{"formula": "ZrSe2", "sg": "P-3m1", "xc": "DFT (LDA)", "remark": "without LO-TO splitting", "highest phonon wavenumber at q = 0 (without LO–TO splitting) [1/cm]": 250}
{"formula": "SbB7N8", "sg": "P-6m2", "xc": "r2SCAN+D3(BJ)", "crystal density [g/cm^3]": 3.050, "average nearest-neighbor distance [Å]": 1.602, "unit-cell parameter a [Å]": 2.774, "unit-cell parameter c [Å]": 25.28, "average Sb-site bond length (3 nearest neighbors) [Å]": 1.601}
{"formula": "Nb3TiN2", "sg": "Imm2", "xc": "DFT (r2SCAN)", "crystal density [g/cm^3]": 7.359, "average nearest-neighbor distance [Å]": 2.095, "unit-cell parameter a [Å]": 4.223, "b-axis length [Å]": 4.432, "unit-cell parameter c [Å]": 8.551, "average Nb-site bond length (3 nearest neighbors) [Å]": 2.163}
{"formula": "Au2MnLa", "sg": "P4/mmm", "xc": "LDA (VWN)", "near-Fermi-level density of states (DOS, window half-width ≈ 0.2 eV) [states/eV per atom]": 0.678, "mean magnitude of the group velocity on the Fermi surface [10⁵ m/s]": 4.255, "degree of spin polarisation around E_F [%]": -25.57, "highest spin moment of any atom [μ_B]": 3.794}
{"formula": "Al3PAs2", "sg": "I-4m2", "xc": "DFT (PBEsol)", "V/N [Å3/atom]": 22}
{"formula": "Al6PAs4Sb", "sg": "R3", "xc": "PET-OMAD-S (machine-learned potential)", "formation energy from the elements [eV per atom]": -0.4}
{"formula": "ordered Cd0.5Zn0.5Cl2", "sg": "C2/m", "xc": "BLYP+D3", "theoretical E_gap [eV]": 3.6}
{"formula": "GaLuO3", "sg": "P6_3/mmc", "xc": "WC", "theoretical direct gap E_g,dir [eV]": 2.512}
{"formula": "InSbPAs", "sg": "Pmm2", "xc": "WC", "V/N [Å3/atom]": 23}
{"formula": "HfVTi2O8", "sg": "Cmm2", "xc": "SCAN", "remark": "doubtful: it includes the strain energy of another functional's geometry", "formation energy from the elements [eV per atom]": -3.3}
{"formula": "Bi8Se9", "sg": "R-3m", "xc": "GFN1-xTB (tight binding)", "bulk modulus K [GPa]": 53}
{"formula": "VNbHf2N4", "sg": "C2/m", "case": "+1.6% uniaxial strain along [010]", "xc": "DFT (PBEsol)", "theoretical E_gap [eV]": 0.0}
{"formula": "PdGe", "sg": "P63/mmc", "xc": "RPBE", "remark": "doubtful: it relaxed to a cell whose proportions differ from the given one's by over 8%", "V/N [Å3/atom]": 18, "experiment": "PdGe (Pnma): volume 15.75 Å³/atom (diffraction)"}
{"formula": "half-Heusler MgAuSn", "sg": "F-43m", "case": "at 3 GPa", "xc": "DFT (PBE)", "near-Fermi-level density of states (DOS, window half-width ≈ 0.2 eV) [states/eV per atom]": 0.340, "mean magnitude of the group velocity on the Fermi surface [10⁵ m/s]": 10.07, "Drude plasma energy ħω_p averaged over directions [eV]": 6.603, "directionally averaged resistivity–mean free path product [10⁻¹⁶ Ω m²]": 12.14}
{"formula": "Ir2NiSi6", "sg": "P-3m1", "xc": "LAK", "remark": "doubtful: it includes the strain energy of another functional's geometry", "formation energy from the elements [eV per atom]": -0.4}
{"formula": "AuIn", "sg": "P3m1", "xc": "DFT (PBEsol)", "crystal density [g/cm^3]": 11.57, "average nearest-neighbor distance [Å]": 2.757, "unit-cell parameter a [Å]": 3.696, "unit-cell parameter c [Å]": 7.563, "average Au-site bond length (12 nearest neighbors) [Å]": 3.219}
{"formula": "SrCaRu2O6", "sg": "Amm2", "case": "+0.8% uniaxial strain along [001]", "xc": "DFT (PBEsol)", "remark": "doubtful: the k-mesh, or the interpolation on it, may be too coarse", "net magnetization [μB per atom]": 0.0}
{"formula": "Ti6CrC4Ge", "sg": "P-6m2", "xc": "DFT (PBE)", "formation energy from the elements [eV per atom]": -0.7}
{"formula": "AlBN2", "sg": "P3m1", "case": "+3% biaxial strain in the (0001) plane, other dimensions held", "xc": "DFT (r2SCAN)", "average nearest-neighbor distance [Å]": 1.683, "shortest N–neighbor distance in the first coordination shell [Å]": 1.519, "maximum first-shell bond length around nitrogen [Å]": 1.899}
{"formula": "MoCr2N3", "sg": "P-62c", "xc": "DFT (PBE)", "average nearest-neighbor distance [Å]": 2.078, "unit-cell parameter a [Å]": 4.808, "unit-cell parameter c [Å]": 5.367}
{"formula": "InGa2P3", "sg": "P3m1", "case": "-1.5% biaxial strain in the (0001) plane", "xc": "DFT (PBEsol)", "effective mass of electrons [m₀]": 0.09}
{"formula": "Al4CuAg", "sg": "P4/mmm", "xc": "DFT (LDA)", "near-Fermi-level density of states (DOS, window half-width ≈ 0.2 eV) [states/eV per atom]": 0.297}
{"formula": "NbOBrI", "case": "2D sheet, +3% biaxial strain in its plane", "xc": "DFT (PBE)", "average nearest-neighbor distance [Å]": 2.272, "z_max − z_min of the atomic positions [Å]": 4.519}
{"formula": "CrNbTiN3", "sg": "P3m1", "xc": "DFT (LDA)", "net magnetization [μB per atom]": 0.3}